Calculated properties

Q: What does r2SCAN+rVV10 give for Hf₃HgN (Cmcm, #63)?
A: The mean atomic volume is 17.2 Å³ per atom.

Task: estimate the PBEsol result for Ca4ZrPt2Ag2 (I4/mmm).
Answer: mean atomic volume 23.4 Å³ per atom

Q: What does r2SCAN+rVV10 give for CaWP₂ (P6₃/mmc, #194)?
A: The mean atomic volume is 18.0 Å³ per atom.

Task: estimate the r2SCAN+rVV10 result for NbS2Cl2 (Cmce).
Answer: mean atomic volume 21.8 Å³ per atom
As measured, NbS2Cl2 (C2/m) has a volume of 21.75 Å³/atom (diffraction).

Q: What does r2SCAN give for TlB₆ (Pm3̄m, #221)?
A: The mean atomic volume is 10.9 Å³ per atom.

Task: estimate the r2SCAN+rVV10 result for InHfBr₃F₂ (Cm, #8).
Answer: mean atomic volume 26.6 Å³ per atom

Task: estimate the PBEsol result for PdAu₂O₄ (P4/m, #83).
Answer: mean atomic volume 15.4 Å³ per atom

Task: estimate the r2SCAN result for Li₇Zn₅Ge₃ (P4̄3m, #215).
Answer: mean atomic volume 14.8 Å³ per atom

Q: What does r2SCAN give for ReAlSi (Cmcm, #63)?
A: The mean atomic volume is 13.4 Å³ per atom.

Task: estimate the r2SCAN result for Ca₃Al₂P₄ (C2/c, #15).
Answer: mean atomic volume 22.3 Å³ per atom

Task: estimate the r2SCAN result for Rb2KPOS3 (Cm).
Answer: mean atomic volume 26.7 Å³ per atom

Q: What does r2SCAN+rVV10 give for LiCaScN2 (Cmc21)?
A: The mean atomic volume is 13.2 Å³ per atom.